Simulation summary

DyPt3Si2 in C2/m
functional: r2SCAN meta-GGA
shear modulus: 64 GPa
Young's modulus of elasticity: 172 GPa

Cs2AgNdCl6 in Fm-3m
functional: r²SCAN+rVV10
heat of formation: -2.20 eV atom⁻¹

β-gallium oxide in C2/m
functional: HSE06 hybrid DFT
total magnetic moment per atom: 0.00 μB per atom

Ni6Mo2Sb2O17 in R32
functional: r²SCAN+U+rVV10
bulk modulus K: 83 GPa

MgNiSiO4 in Pnma
functional: r²SCAN+U
largest atomic magnetic moment: 1.70 μB
μ_0M_s: 0.00 T
E(lowest non-FM order) − E(FM): -1 meV per magnetic atom

ordered GeSe0.75S0.25 in Pm
functional: HSE06 hybrid DFT
computed energy gap: 1.48 eV
experiment: GeSe0.75S0.25 (alloy, Pnma): band gap = 1.27 eV (nanostructure, diffuse reflectance)

Th13O14Te12 in P-3m1
functional: r²SCAN+rVV10
total magnetic moment per atom: 0.00 μB per atom

Rb4Ca3WO8 in P63/mmc
functional: r²SCAN+rVV10
atomic volume: 16.0 A^3/atom

VMn5Sn10Sb2 in F222
functional: r²SCAN+rVV10
total magnetic moment per atom: 0.23 μB per atom

Hf3Ta6Ge2C7 in P3m1
functional: r²SCAN+rVV10
computed energy gap: 0.00 eV

Y2FeIr5B2 in P4/mbm
functional: r2SCAN meta-GGA
atomic volume: 14.3 A^3/atom

CsTa28Nb16Bi8 in P4/mmm
functional: r2SCAN meta-GGA
atomic volume: 22.5 A^3/atom

Ni2ZnGe3 in R-3m, (0001) surface plane
functional: RPBE
remark: on (0001), next to Ni
RPBE energy barrier for dissociative chemisorption of H2(g): 0.96 eV
H2 dissociation TS energy (RPBE): 0.96 eV

Ta8C5 in P63mc
functional: r2SCAN meta-GGA
atomic volume: 13.1 A^3/atom

YNi4Si in Cmmm
functional: r2SCAN meta-GGA
shear modulus: 79 GPa
Young's modulus of elasticity: 205 GPa

Mn3FeCo4 in P4/mmm, (104) surface plane
functional: r2SCAN meta-GGA
surface energy σ: 2.48 J m⁻²

CdSe3I2 in P-1, (01-6) surface plane
functional: r2SCAN meta-GGA
surface energy σ: 0.07 J m⁻²

chalcocyanite (copper sulfate), (021) surface plane
functional: r²SCAN+U+rVV10
surface energy σ: 0.68 J m⁻²

orthorhombic-I ZrO2 in Pbca
functional: r2SCAN meta-GGA
bulk modulus K: 225 GPa
experiment: bulk modulus = 220 GPa (high-pressure orthorhombic-I, powder, isothermal, zero-pressure value from 10-25 GPa data, derivative assumed 5, static compression)

ZrAl2Ge in I4/mmm, (116) surface plane
functional: r2SCAN meta-GGA
work function Φ: 4.17 eV

Ag3Sn5P6 in R3m
functional: r2SCAN meta-GGA
total magnetic moment per atom: 0.00 μB per atom

Ta2WAu in Cmme
functional: r2SCAN meta-GGA
atomic volume: 17.2 A^3/atom

Ba3Mg4Ir4 in I4/mmm
functional: r²SCAN+rVV10
bulk modulus K: 56 GPa

SrCa2Al6C6 in Pnma
functional: r2SCAN meta-GGA
heat of formation: -0.22 eV atom⁻¹